| compound | symmetry | measured | functional | modulus of elasticity in shear [GPa] | Young's modulus [GPa] | negative ratio of transverse to axial strain | calculated density [g/cm³] | bulk modulus [GPa] | universal elastic anisotropy index |
|---|---|---|---|---|---|---|---|---|---|
| Na<sub>6</sub>CdCl<sub>8</sub> | No. 225 | - | r²SCAN | 14.2 | 35.3 | 0.24 | 2.51 | 23.0 | 0.23 |
| Zr<sub>4</sub>Fe<sub>2</sub>In<sub>5</sub> | No. 10 | - | r²SCAN | 55.3 | 139 | 0.25 | 7.71 | 93.8 | 0.27 |
| LaAg(SeO<sub>4</sub>)<sub>2</sub> | No. 2 | - | r²SCAN | 19.4 | 52.3 | 0.35 | 5.03 | 52.7 | 2.4 |
| Zr | Fm-3m | Zr (P63/mmc): Young's modulus 94 GPa (commercially pure), Poisson's ratio 0.34 (298 K), density 6520 kg/m³, or 6.52 g/cm³ (standard conditions), bulk modulus 89 GPa; Zr (hcp, P63/mmc): shear modulus 35 GPa | r²SCAN | 33.3 | 88.8 | 0.33 | 6.49 | 89.5 | 1.5 |
| Tb<sub>6</sub>Ni<sub>2</sub>Ga | No. 71 | - | r²SCAN | 23.5 | 62.3 | 0.33 | 8.57 | 59.6 | 0.13 |
| Zr<sub>3</sub>SiC | No. 63 | - | r²SCAN | 97.2 | 241 | 0.24 | 6.04 | 155 | 0.44 |
| Y2Pd3CuGa4 | P-4m2 | - | r²SCAN | 13.5 | 38.8 | 0.44 | 7.72 | 105 | 15 |
| La<sub>2</sub>AlCrS<sub>6</sub> | No. 14 | - | r²SCAN | 38.7 | 101 | 0.30 | 4.42 | 85.5 | 0.47 |
| FeNi<sub>6</sub>Pd<sub>2</sub> | No. 12 | - | r²SCAN | 85.9 | 226 | 0.31 | 9.74 | 203 | 0.85 |
| defect chalcopyrite mercury gallium selenide | No. 82 | density 6.18 g/cm³ (defect chalcopyrite), bulk modulus 39 GPa (powder, high-pressure XRD to 13.2 GPa in methanol-ethanol) | r2SCAN+rVV10 | 21.5 | 54.9 | 0.28 | 6.10 | 41.1 | 1.1 |
| Pd3ZnB | Cc | - | r²SCAN | 37.2 | 103 | 0.39 | 9.73 | 140 | 2.9 |
| V<sub>3</sub>Cr<sub>3</sub>C | No. 227 | - | r²SCAN | 137 | 350 | 0.27 | 6.65 | 258 | 0.01 |
| AgSn3Te4 | I4/mmm | - | r2SCAN+rVV10 | 22.7 | 59.3 | 0.31 | 6.87 | 51.8 | 2.0 |
| MgMnAsO<sub>6</sub> | No. 163 | - | r2SCAN+U | 69.6 | 181 | 0.30 | 4.66 | 139 | 0.85 |
| Mg<sub>4</sub>Ir<sub>3</sub>Zn | No. 139 | - | r²SCAN | 64.6 | 166 | 0.29 | 10.2 | 130 | 1.6 |
| ScHf<sub>2</sub>Fe | No. 63 | - | r²SCAN | 31.2 | 84.2 | 0.35 | 9.60 | 94.0 | 1.8 |
| TiMn2Co5 | I4/mmm | - | r²SCAN | 95.1 | 235 | 0.23 | 7.84 | 147 | 0.44 |
| Zr<sub>3</sub>PdIn<sub>4</sub> | No. 123 | - | r²SCAN | 52.2 | 135 | 0.29 | 8.37 | 107 | 0.81 |
| strontium diselenite (SrSe<sub>2</sub>O<sub>5</sub>) | No. 2 | - | r²SCAN | 19.4 | 48.6 | 0.25 | 4.21 | 31.9 | 0.71 |
| NiPdZnIn | No. 216 | - | r²SCAN | 22.3 | 63.6 | 0.43 | 9.77 | 147 | 17 |
| Co2MnAl | P4/mmm | - | r²SCAN | 121 | 302 | 0.24 | 7.30 | 196 | 0.87 |
| EuOs<sub>4</sub>B<sub>4</sub> | No. 86 | - | r²SCAN | 112 | 293 | 0.31 | 13.9 | 258 | 0.38 |
| ScIn2AlO6 | R3 | - | r²SCAN | 91.5 | 236 | 0.29 | 5.88 | 186 | 0.20 |
| lithium yttrium tungstate (LiYW<sub>2</sub>O<sub>8</sub>) | No. 13 | density 6.73 g/cm³ (wolframite type, single crystal) | r²SCAN | 37.8 | 99.8 | 0.32 | 6.73 | 82.6 | 2.4 |
| CuAsSe | No. 62 | CuAsSe (Pbcn): density 5.5 g/cm³ (single crystal, measured density) | r²SCAN | 26.9 | 71.5 | 0.33 | 5.62 | 68.2 | 0.93 |
| Ba<sub>2</sub>MgPd<sub>4</sub>Ge<sub>3</sub> | No. 115 | - | r²SCAN | 21.3 | 58.3 | 0.37 | 7.31 | 74.7 | 1.5 |
| Hf<sub>2</sub>RhIr | No. 63 | - | r²SCAN | 70.6 | 189 | 0.34 | 15.2 | 199 | 0.65 |
| Y2Ga3Al3 | R-3m | - | r²SCAN | 44.5 | 111 | 0.24 | 5.03 | 71.7 | 0.49 |
| La<sub>2</sub>MgZn<sub>4</sub>Ga<sub>3</sub> | No. 115 | - | r²SCAN | 49.3 | 121 | 0.22 | 6.37 | 72.5 | 0.22 |
| Tl<sub>2</sub>TeS<sub>3</sub> | No. 62 | - | r2SCAN+rVV10 | 9.4 | 24.8 | 0.33 | 6.44 | 22.0 | 3.3 |
| Ti<sub>4</sub>PdAu | No. 123 | - | r²SCAN | 54.4 | 145 | 0.34 | 8.31 | 147 | 2.4 |
| YRhPdSn | No. 216 | - | r²SCAN | 32.1 | 89.2 | 0.39 | 9.28 | 132 | 0.35 |